Computed values

Within OFR2, NiAu2InBi (P3m1) (fixed PdAu2InBi cell) is found to have a computed band gap of 0.00 eV.
In5AlP2As4 (P4mm) was studied in PET-OMat-S (machine-learned potential), where its volume equals 22.7 A^3/atom.
Experiment gives Y2Mo2O7 (Fd-3m) at ambient pressure a volume of 12.17 Å³/atom (diffraction). Y2Mo2O7 (Fd-3m) (at 15 GPa) was studied in r2SCAN, where its volume equals 11.5 A^3/atom.
In2Al6Sb5As3 (P3m1) (-1.5% biaxial strain in the (0001) plane) was studied in r2SCAN (remark: doubtful: the gap is so narrow that the bands may be crossed or inverted), where its computed band gap equals 0.11 eV.
BaAuRhP2 (I-4m2) was studied in r2SCAN (remark: without LO-TO splitting), where its highest phonon wavenumber at q = 0 (without LO–TO splitting) equals 290 cm^-1.
Si9C7 (P3m1) (under 2 GPa) was studied in LDA, where its average DOS within approximately ±0.4 eV of the Fermi level equals 0.215 states/eV per atom.
Within HSE06, LaPdPb2 (Cmcm) (fixed LaPdSn2 cell) (remark: doubtful: the k-mesh, or the interpolation on it, may be too coarse) is found to have an average DOS within approximately ±0.2 eV of the Fermi level of 0.375 states/eV per atom.
Within HSE06@PBE, Mg2Cd3ZnO6 (P2/m) is found to have a computed band gap of 1.54 eV.